First-principles data

Within PET-MAD-S 1.6 (machine-learned potential), hcp rhenium is found to have an average volume per atom of 14.7 Å^3/atom. Measurements on it find a volume of 14.71 Å³/atom (diffraction).

Pt2Al3 [P-3m1, No. 164] (+1% [0001] uniaxial strain) was studied in MEAM (force field), where its average volume per atom equals 16.3 Å^3/atom.